DFT results

Formula; Symmetry; System; lab value; Method; Computed energy gap [eV]
Fe6 Ge4 Si2 Ti1; #191; uniaxially strained by +3% along [1-100]; -; HSE; 0.00
Na₂ZnSnSe₄ (sodium zinc tin selenide); #42; -; -; GGA-PBEsol; 0.75
C1 Na1 O5 Pu1; #194; -; -; HISS; 6.02
BaCaCu₈P₄ (barium calcium copper phosphide); #12; (100) in-plane biaxial strain of -0.75%; -; HSE; 0.00
Cl2 Cr1 O2; #4; at p = 0.5 GPa; -; LC-ωPBE; 8.98
SiGe3N4O2; P1; -; -; HSE; 5.04
Al1 C2 O1 Ti4; #187; keeping the Ti₄GaC₂O lattice; -; OFR2; 0.00
BiS₂ (bismuth sulfide); #12; uniaxially strained by -1.6% along [001]; unstrained BiS2 (C2/m): optical gap = 1.1 eV (at an unstated temperature, by UV-Vis-NIR spectroscopy); evGW0@r²SCAN; 1.53